FePd in Pm-3m, No. 221, same cell size and shape as CoFe by PBEsol (remark: without LO-TO splitting) => highest optical phonon frequency at Γ 279 cm^-1
CaPbF4 in R-3m by PBE (remark: without LO-TO splitting) => highest optical phonon frequency at Γ 307 cm^-1
silicon nitride (Si3N4) in I-43d, No. 220, same cell size and shape as Ge3N4 by PBE (remark: without LO-TO splitting) => highest optical phonon frequency at Γ 715 cm^-1; vs experiment: unstrained Si3N4 (P63/m): highest zone-centre phonon = 1047 cm⁻¹ (Raman)
PbHg5SeTe5 in P3m1 by MACE-MPA-0 (machine-learned potential) (remark: without LO-TO splitting) => highest optical phonon frequency at Γ 138 cm^-1
AlBCO, sheet by LDA (remark: without LO-TO splitting) => highest optical phonon frequency at Γ 1051 cm^-1
rocksalt aluminum nitride, -0.8% (111) biaxial strain by PET-MAD-S 1.6 (machine-learned potential) (remark: without LO-TO splitting) => highest optical phonon frequency at Γ 469 cm^-1; vs experiment: AlN (F-43m): highest zone-centre phonon = 646 cm⁻¹ (film, infrared spectroscopic ellipsometry)
Zn4GeSiO8 in I-4, No. 82 by SevenNet-l3i5+D3(BJ) (machine-learned potential) (remark: without LO-TO splitting) => highest optical phonon frequency at Γ 867 cm^-1
GaInN2 in P3m1, No. 156 by PBEsol (remark: without LO-TO splitting) => highest optical phonon frequency at Γ 646 cm^-1
TiSnN2Cl2 in Pmm2, No. 25 by PBE+D3(BJ) (remark: without LO-TO splitting) => highest optical phonon frequency at Γ 785 cm^-1
CdTiSb2 in R3m by PET-OMAD-S (machine-learned potential) (remark: without LO-TO splitting) => highest optical phonon frequency at Γ 233 cm^-1
gallium nitride (GaN), (0001) biaxial strain, ε∥ = +2%, ε⊥ = 0 by r2SCAN (remark: without LO-TO splitting) => highest optical phonon frequency at Γ 670 cm^-1; vs experiment: unstrained GaN (P63mc): highest zone-centre phonon = 692 cm⁻¹ (300 K, inelastic x-ray scattering)
In4Au in Ccce, No. 68 by PBEsol (remark: without LO-TO splitting) => highest optical phonon frequency at Γ 142 cm^-1